Computed values

- orthorhombic CoGaMoRh5 (Pmmm): DFT (r2SCAN) enthalpy of formation -0.24 eV/atom
- monoclinic As2BaGeO8 (C2/m), -0.5% biaxial strain in the (001) plane: DFT (r2SCAN) energy relative to the unstrained structure 0.432 meV/atom, mean in-plane stress (negative in compression) -1.002 GPa
- monoclinic calcium metastannate (C2/m): rVV10 enthalpy of formation -2.36 eV/atom
- monoclinic ordered BeZn1.5Cd0.5SeTe2 (C2), -1% uniaxial strain along [100]: DFT (r2SCAN) energy relative to the unstrained structure 0.400 meV/atom, axial stress under uniaxial loading (tensile positive) -0.498 GPa
- wurtzite boron monophosphide, -3.6% uniaxial strain along [0001]: r²SCAN+D3(BJ) average volume per atom 11.2 Å³ per atom [measured: unstrained BP (F-43m): volume 11.77 Å³/atom (diffraction)]
- ZrTi2VN4 (R3m): DFT (LDA) (remark: doubtful: it includes the strain energy of another functional's geometry) enthalpy of formation -2.17 eV/atom
- trigonal ordered Sn0.0625Ge0.75Si0.1875 (P3m1), +1.5% biaxial strain in the (0001) plane: HISS calculated smallest valence-to-conduction band gap at the same k-point 0.407 eV, energy relative to the unstrained structure 6.540 meV/atom, mean in-plane stress (negative in compression) 3.027 GPa
- trigonal Ba3OS2 (P-3m1), +0.8% uniaxial strain along [1-100]: DFT (LDA) average volume per atom 26.8 Å³ per atom